First-principles data

CuPd$_{5}$P$_{2}$As$_{2}$ in Fmm2, no. 42, -2.4% isotropic strain within the (010) plane by GGA-PBEsol → longest distance from Cu to its first shell of neighbours 2.847 Å, strain normal to the (010) plane 2.782 %
Hf$_{2}$TiWO$_{8}$ in Pmmm, no. 47, uniaxial strain ε = +0.8% along [100] by GGA-PBEsol → calculated band gap 0.00 eV
NaAs in P4/mmm, on the lattice of NaSb by GGA-PBEsol → density of states within about 0.2 eV of the Fermi level 0.458 states/eV per atom, mean Fermi velocity 8.048 10⁵ m/s
ZnSiS$_{3}$ in R3c, no. 161, uniaxial strain ε = +1% along [0001] by HSE06@PBE → calculated smallest direct gap 1.143 eV
ordered Ge$_{0.5}$Sn$_{0.5}$O$_{2}$ in Cmmm, no. 65 by GGA-PBE (remark: doubtful) → mean electronic relative permittivity 4.869, long-wavelength refractive index (mean over directions) 2.207
Mg$_{4}$HfSnO$_{8}$ in C2/m, no. 12 by GGA-PBEsol → volume 11.6 Å³ per atom
Sr$_{3}$HfSnO$_{7}$ in I4mm, no. 107 by WC → calculated smallest direct gap 3.263 eV
Cu$_{2}$InAlO$_{4}$ in P2/m, no. 10 by GGA-PBE → shortest distance from O to its first shell of neighbours 1.859 Å, longest distance from O to its first shell of neighbours 2.211 Å
WSO6 in P4/mmm by PET-OMat-S (machine-learned potential) → volume 12.6 Å³ per atom
SrCaHf$_{2}$O$_{6}$ in P4/mmm, no. 123 by PW91 (remark: doubtful) → hole mass (harmonic mean over directions) 1.264 m_e
TiNbAl$_{2}$ in P4/mmm, no. 123 by PET-OMat-S (machine-learned potential) → formation energy -0.36 eV per atom
ordered Ta$_{2.5}$Nb$_{2.5}$Si$_{3}$ in I$\bar{4}$, no. 82 by MACE-MPA-0 (machine-learned potential) → volume 16.0 Å³ per atom
Heusler VFe$_{2}$Al by GGA-PBE → volume 11.6 Å³ per atom
Cd$_{2}$Sb$_{2}$O$_{7}$ in Fd$\bar{3}$m, no. 227 by PET-OMAD-S (machine-learned potential) → volume 12.5 Å³ per atom
InB4As5 in R3m by SevenNet-l3i5 (machine-learned potential) (remark: doubtful: it relaxed to a cell whose proportions differ from the given one's by over 8%) → formation energy 0.02 eV per atom
SnSSe, 2D sheet by DFT-LDA (remark: doubtful) → ionization energy 6.18 eV
PtVGeSi in Pm, no. 6 by DFT-LDA → density of states within about 0.2 eV of the Fermi level 0.640 states/eV per atom
TiSi in Cmmm, no. 65, uniaxial strain ε = -0.8% along [001] by GGA-PBE → lattice constant a 3.654 Å, lattice constant b 4.249 Å, lattice constant c 3.772 Å, density 4.308 g/cm³, mean distance to the nearest neighbour 2.626 Å, shortest distance from Ti to its first shell of neighbours 2.626 Å; vs measured: unstrained TiSi (yeite, FeB type, Pnma): density 4.24 g/cm³ (single crystal, calculated from EBSD cell and empirical formula)
PtNiGe2 in P21/m, +1% biaxial strain in the (001) plane by GGA-PBE → longest distance from Ge to its first shell of neighbours 2.897 Å, strain normal to the (001) plane -1.113 %
GaS, 2D sheet, +6% in-plane uniaxial strain perpendicular to the shortest lattice vector, other dimensions fixed by PET-OMAD-S (machine-learned potential) (remark: without LO-TO splitting) → highest zone-center phonon 345 cm⁻¹
rock salt CdS in Fm$\bar{3}$m, no. 225 by WC → volume 19.6 Å³ per atom; vs measured: CdS (F-43m): volume 24.81 Å³/atom (diffraction)
ScAl3N4 in P-43m, on the lattice of GaAl3N4 by GGA-PBE → mean distance to the nearest neighbour 1.906 Å, mean distance from the Sc site to its 4 nearest neighbours 2.026 Å
InGaPSb in P3m1, no. 156 by PET-OMat-S (machine-learned potential) (remark: without LO-TO splitting) → highest zone-center phonon 292 cm⁻¹
ordered ZnS$_{0.5}$Se$_{0.5}$ in P3m1, no. 156, at 1 gigapascals by HSE → calculated band gap 2.79 eV
Y$_{2}$InGaO$_{6}$ in P$\bar{6}$m2, no. 187 by GGA-PBEsol → electron effective mass 0.38 electron masses
Cu2HgHfS4 in I-42m by GGA-PBEsol → electron effective mass 0.49 electron masses
Hf$_{6}$Mn$_{16}$Ge$_{7}$ in Fm$\bar{3}$m, no. 225 by GGA-PBE → magnetic moment 0.49 μB per atom
ordered Zn$_{0.2}$Hg$_{0.8}$S in I$\bar{4}$m2, no. 119 by r²SCAN → bulk modulus 62 GPa
Ni3Au in R-3m, +0.75% shear strain between [1-100] and [11-20] by GGA-PBEsol → density of states within about 0.2 eV of the Fermi level 1.504 states/eV per atom, mean Fermi velocity 2.311 10⁵ m/s, spin polarisation near the Fermi level -75.35 %, largest spin moment on one atom 0.666 μB, energy relative to the unstrained cell 0.159 meV/atom, shear stress 0.559 GPa
B$_{2}$NAs in P3m1, no. 156 by PET-OMat-S (machine-learned potential) → bulk modulus 172 GPa
Ni$_{2}$PAsS$_{2}$ in P2$_{1}$, no. 4, +1% isotropic strain within the (001) plane by PET-OMat-S (machine-learned potential) → energy relative to the unstrained cell 1.876 meV/atom, mean in-plane stress, positive in tension 2.016 GPa
BN in P6$_{3}$/mmc, no. 194, (0001) in-plane biaxial strain of +3.6%, no out-of-plane cell relaxation by rVV10 → electron effective mass 0.54 electron masses